{"compound": "CsNiCl₃ (caesium nickel chloride)", "space_group": "No. 166", "method": "MACE-MPA-0 (machine-learned potential)", "volume [Å3/atom]": 26.8, "measured": "CsNiCl3 (P63/mmc): volume = 25.93 Å³/atom (100 K, diffraction)"}
{"compound": "B4 N3 P1", "space_group": "No. 25", "method": "PBE+D3(BJ)", "remark": "without LO-TO splitting", "highest Γ-point phonon frequency [cm⁻¹]": 1535}
{"compound": "In2 S2 Sn1 Te2", "space_group": "No. 119", "method": "DFT (PBE)", "volume [Å3/atom]": 28.3}
{"compound": "ordered Sn₀.₂₅Si₀.₇₅C", "space_group": "No. 38", "system": "uniaxial [100] strain of -0.8%", "method": "HSE06@PBE", "computed band gap [eV]": 1.59}
{"compound": "Ca1 Cd1 O4 Zn2", "space_group": "No. 38", "method": "DFT (PBEsol)", "lattice parameter along the a axis [angstrom]": 3.434, "unit-cell parameter b [angstrom]": 7.913, "cell length c [angstrom]": 8.657, "mass density [g/cm3]": 4.902, "average nearest-neighbour interatomic distance [angstrom]": 2.025, "minimum distance from Zn to its nearest neighbors [angstrom]": 1.975}
{"compound": "RbYOS", "space_group": "Pmm2", "method": "MACE-MPA-0 (machine-learned potential)", "frequency of the lowest Γ-point optical mode (negative values denote imaginary frequencies) [cm⁻¹]": 48.36}
{"compound": "Ge2 Ni2 Sr1", "space_group": "No. 139", "system": "uniaxial [001] strain of +1%", "method": "DFT (PBE)", "volume [Å3/atom]": 18.3}
{"compound": "Ba2 O9 Sr1 Ti3", "space_group": "No. 38", "method": "TPSS", "computed minimum direct band gap [eV]": 2.362}
{"compound": "Al2 As1 In4 N4 P1", "space_group": "No. 8", "system": "uniaxial [010] strain of +1%", "method": "r2SCAN meta-GGA", "volume [Å3/atom]": 17.3}
{"compound": "ScTaC2", "space_group": "P63/mmc", "system": "+1% biaxial strain in the (11-20) plane, other dimensions held", "method": "DFT (PBE)", "average nearest-neighbour interatomic distance [angstrom]": 2.266, "minimum distance from Sc to its nearest neighbors [angstrom]": 2.330, "maximum distance from Sc to its first-shell neighbors [angstrom]": 2.341}
{"compound": "C7 Hf2 Ta3 V2", "space_group": "No. 160", "system": "under biaxial strain of -1.2% in the (0001) plane", "method": "MACE-MPA-0 (machine-learned potential)", "total energy per atom referenced to zero strain [meV/atom]": 6.243, "half-trace of the in-plane stress tensor (compression negative) [GPa]": -7.734}
{"compound": "Hf3InN4", "space_group": "Pm-3m", "method": "r2SCAN meta-GGA", "remark": "doubtful: the average over energy may be far from the value at the Fermi level itself, and can even change the other way", "DOS within ~0.2 eV of EF [states/eV per atom]": 0.257}
{"compound": "S4 Sn1 Zn3", "space_group": "No. 123", "method": "DFT (PBE)", "volume [Å3/atom]": 18.8}
{"compound": "Al1 B1 N2", "space_group": "No. 156", "system": "at a pressure of 4 GPa", "method": "DFT (PBEsol)", "frequency of the lowest Γ-point optical mode (negative values denote imaginary frequencies) [cm⁻¹]": 301.0, "relative permittivity εr (electronic contribution, averaged over directions)": 4.921}
{"compound": "trigonal Te", "space_group": "P3121", "method": "PET-OMat-S (machine-learned potential)", "remark": "doubtful: it relaxed to a cell whose proportions differ from the given one's by over 8%", "G_Hill [GPa]": 11.55, "polycrystalline Young's modulus (Hill) [GPa]": 29.91, "elastic constant C11 [GPa]": 32.25, "elastic constant C12 [GPa]": 15.27, "elastic constant C13 [GPa]": 20.53, "elastic constant C33 [GPa]": 49.24, "measured": "shear modulus = 16 GPa (trigonal), Young's modulus = 43 GPa (trigonal), C11 = 34.4 GPa (single crystal), C12 = 9 GPa (single crystal, 293 K, ultrasonic), C13 = 25 GPa (trigonal, adiabatic), C33 = 70.8 GPa (single crystal)"}
{"compound": "Ge1 O8 Pb1 Si2", "space_group": "No. 156", "method": "DFT (PBEsol)", "conduction-band effective mass [m0]": 0.64}
{"compound": "Ag1 Al2 Pt1 Ru2", "space_group": "No. 99", "method": "DFT (PBE)", "magnetic moment per atom [μB/atom]": 0.28}
{"compound": "LaLuAl2O6", "space_group": "R32", "method": "HSE06@PBE", "remark": "doubtful", "computed minimum direct band gap [eV]": 7.126}
{"compound": "SiO2", "space_group": "C2", "method": "PBE0@PBE", "computed minimum direct band gap [eV]": 8.308, "measured": "SiO2 (P42/mnm): optical gap = 8.75 eV (single crystal, 290 K, optical absorption threshold)"}
{"compound": "C1 Nb1 Zr1", "space_group": "No. 10", "method": "DFT (PBE)", "remark": "doubtful: it includes the strain energy of another functional's geometry", "formation energy [eV/atom]": -0.59}
{"compound": "ordered AlP₀.₂₅As₀.₇₅", "space_group": "No. 38", "system": "under biaxial strain of +1.5% in the (001) plane", "method": "DFT (PBE)", "computed minimum direct band gap [eV]": 1.309}
{"compound": "Cd1 S1 Sn1 Te1", "space_group": "No. 160", "method": "DFT (PBE)", "mass density [g/cm3]": 6.053, "average nearest-neighbour interatomic distance [angstrom]": 2.907, "lattice parameter along the a axis [angstrom]": 4.238, "cell length c [angstrom]": 20.68, "average Cd-site bond length (6 nearest neighbors) [angstrom]": 2.944}
{"compound": "fcc metallic lithium", "method": "DFT (PBEsol)", "mass density [g/cm3]": 0.575, "average nearest-neighbour interatomic distance [angstrom]": 3.049, "lattice parameter along the a axis [angstrom]": 4.311, "shortest interatomic distance involving Li [angstrom]": 3.049, "measured": "density = 0.5445 g/cm³ (ccp, 78 K), a = 4.388 Å (γ, fcc, cold-worked, below -201 C)"}
{"compound": "rock salt silver monobromide", "system": "P21/m symmetry prior to optimization", "method": "DFT (PBEsol)", "formation energy [eV/atom]": -0.38, "measured": "formation enthalpy = -99.5 kJ/mol, or -0.516 eV/atom (298 K)"}